SmRh6Ge4 (P-6m2): calculated and measured properties

Lattice constant c. Calculations give 3.818 Å with PBEsol. Experiment gives 3.826 Å (X-ray diffraction) and 3.823 Å (single crystal, single-crystal X-ray diffraction).

Lattice constant a. Calculations give 7.137 Å with PBEsol. Experiment gives 7.143 Å (X-ray diffraction).